With PBE0@PBE, we obtain for the (100) surface of Tl2CdSnTe4 (space group I-42m) (4.3 Å film) a theoretical min. direct gap of 2.250 eV.
Calculations on the (100) facet of TiW4 (space group No. 12) (film thickness 6.4 Å) with MACE-MPA-0 (machine-learned potential) yield a surface energy of 3.61 J/m^2.
With r2SCAN+D3(BJ), we obtain for BiSbSe2Te (space group No. 160) an electron band mass of 0.13 mₑ.
Calculations on the Zn_Co defect in Na3CoO3 (space group No. 217) (site fraction 1/4) with GGA-PBE yield an a-axis length of 9.639 Å, a mean distance between the dopant and its 3 nearest neighbours of 1.921 Å and a relative change in volume per atom of 0.980 %.
With r²SCAN, we obtain for Mg2CdZnO4 (space group No. 123) an electron band mass of 0.24 mₑ.
With AM05, we obtain for the (100) surface of FeTa2O6 (space group P42/mnm) (7.2 Å film) a largest atomic spin magnetic moment of 3.588 μ_B.
With PET-MAD-S 1.6 (machine-learned potential), we obtain for Ba2Li2CS (space group No. 187) a volume per atom of 21.8 Å³ per atom.
With GGA-PBE, we obtain for the (0001) facet of InGaO3 (space group No. 148) (film thickness 9.5 Å) a mean nearest-neighbour distance of 2.007 Å, a geometric slab thickness excluding atomic radii of 7.348 Å and a closest atom–atom distance of 1.931 Å.
With GGA-PBE, we obtain for the F_i⁰ defect in LuScSi2O7 (space group No. 5) (33-atom simulation cell) a cell spin magnetic moment of 1 μ_B and a largest atomic spin magnetic moment of 0.108 μ_B.
With r2SCAN+rVV10, we obtain for HfTiSe4 (space group No. 12) a volume per atom of 23.7 Å³ per atom.
With GGA-PBEsol, we obtain for NaCrSe2 (space group R-3m) an a-axis length of 3.716 Å and a unit-cell edge length c of 20.23 Å. As measured, it has a = 3.732, c = 20.396 Å (300 K, diffraction).
Calculations on the Si_Al defect (next to 11 Al, 2 Cu and 2 Ir) in IrPtCu2Al8 (space group No. 21) (site fraction 1/24) with GGA-PBEsol (remark: doubtful: it includes the strain energy of another functional's geometry) yield a substitution energy E_sub of 0.21 eV.